| Formula | Space group | System | Method | Remark | Result | experiment |
|---|---|---|---|---|---|---|
| ordered Cs0.5Rb0.5H | P4/mmm, tetragonal | - | r2SCAN | - | formation energy -0.2 eV/atom | - |
| zinc-blende ZnS | - | - | PBEsol | - | bulk elastic modulus 80 GPa | bulk modulus = 75.2 GPa (sphalerite) |
| Zr2NbCN2 | Cm | Cm order with 56% unlike pairs | PBEsol | - | theoretical density 6.973 g/cm³; average nearest-neighbor distance 2.162 angstrom; lattice parameter along the a axis 10.59 angstrom; b 6.008 angstrom; c-axis length 5.355 angstrom; β (conventional cell) 118.2 degrees | - |
| alpha-Li3N | - | biaxial ε_∥ = +0.5%, (0001) plane | HSE06@PBE | - | calculated minimum direct band gap 2.291 eV | - |
| In2 S3 | R-3m, rhombohedral | biaxial ε_∥ = +1.5%, (0001) plane | LDA | - | calculated band gap 0.2 eV | unstrained In2 S3 (β, I41/amd): band gap = 2.0 eV (direct) |
| Se2 Si1 | Ibam, orthorhombic | biaxial ε_∥ = -1.5%, (100) plane | PBE+D3(BJ) | without LO-TO splitting | highest Γ-point phonon frequency 498 cm^-1 | unstrained Se2 Si1 (bulk chain structure of edge-sharing tetrahedra, Ibam): highest zone-centre phonon = 515 cm⁻¹ (Raman) |
| ordered InSe0.25S0.75 | P3m1, trigonal | - | PET-OMAD-S+D3(BJ) (machine-learned potential) | - | shear modulus (VRH average) 18.31 GPa; isotropic Young's modulus in the Voigt–Reuss–Hill (VRH) scheme 47.40 GPa; stiffness matrix element C11 76.35 GPa; stiffness matrix element C12 30.63 GPa; stiffness matrix element C13 19.73 GPa; stiffness matrix element C33 58.36 GPa | - |
| marcasite-type FeP2 | Pnnm | +4.5% biaxial strain in the (001) plane | HSE06 | - | calculated minimum direct band gap 1.862 eV | - |
| O6 Pb1 Sr1 Ti2 | P4mm, tetragonal | -3% [110] uniaxial strain | WC | doubtful | average electron effective mass 0.59 m_0 | - |
| Cd1 Pb1 S1 Se1 | Pmm2, orthorhombic | - | PET-OMAD-S (machine-learned potential) | - | shear modulus (VRH average) 20.16 GPa; isotropic Young's modulus in the Voigt–Reuss–Hill (VRH) scheme 50.40 GPa; Voigt-Reuss-Hill Poisson ratio ν_VRH 0.250; polycrystalline P-wave velocity 2.937 km s⁻¹; transverse elastic wave velocity in the polycrystal 1.696 km s⁻¹; Debye temperature from elastic constants 190.4 K | - |
| ordered Mg0.25Cd0.75S | R3m, rhombohedral | +2.4% strain along [0001], no Poisson relaxation | PBEsol | - | average nearest-neighbor distance 2.515 angstrom; smallest first-neighbour distance of magnesium 2.475 angstrom; distance from Mg to its farthest first-shell neighbor 2.489 angstrom | - |
| GeBiSbSe4 | I-4m2 | - | LDA | - | lowest optical phonon frequency at Γ (imaginary shown as negative) -125.7 cm^-1 | - |
| Al2 Bi1 P1 | R3m, rhombohedral | - | AM05 | - | D(E) averaged from about 0.2 eV below to about 0.2 eV above E_F 0.050 states/eV per atom | - |
| Sb4 Si3 | Fd-3m, cubic | - | r2SCAN | - | volume 26 Å³/atom | - |
| CsCl-type FeAl | - | under 7.5 GPa | PBEsol | - | lattice parameter along the a axis 2.811 angstrom; theoretical density 6.190 g/cm³; average nearest-neighbor distance 2.435 angstrom; smallest first-neighbour distance of iron 2.435 angstrom; distance from Fe to its farthest first-shell neighbor 2.435 angstrom; ΔV/V_0 -3.567 % | FeAl (CsCl type, Pm-3m) at ambient pressure: a = 2.9 Å; FeAl (Pm-3m) at ambient pressure: density = 5.56 g/cm³ |
| LuAuGe | P63mc | +1% uniaxial strain along [0001] | PBE | - | volume 21 Å³/atom | unstrained LuAuGe (P63mc): volume = 19.68 Å³/atom (diffraction) |
| ordered Cd0.5Zn0.5Se | R3m, rhombohedral | - | PBE | - | volume 27 Å³/atom | - |
| La2 Mn1 S6 Ti1 | Fm-3m, cubic | - | HSE06 | - | net magnetic moment μ 0.5 μB/atom | - |
| CsCl-type SiRu | - | - | r²SCAN+SOC | - | bulk elastic modulus 282 GPa | - |
| H12 O4 P6 Pd1 | C2/m, monoclinic | - | rev-vdW-DF2 | - | volume 13 Å³/atom | - |
| TiV2NbO8 | Pm | -3% uniaxial strain along [001] | PBEsol | - | volume 16 Å³/atom | - |
| wurtzite GaN | P6_3mc, hexagonal | +2% [1-100] uniaxial strain | GFN1-xTB (tight binding) | - | volume 13 Å³/atom | unstrained GaN (P63mc): volume = 11.52 Å³/atom (diffraction) |
| ordered ZnS0.1Se0.8Te0.1 | Cm, monoclinic | - | TPSS | - | calculated minimum direct band gap 1.189 eV | - |
| Ga4 Mo1 | Immm, orthorhombic | under 8 GPa | AM05 | - | calculated band gap 0.0 eV | - |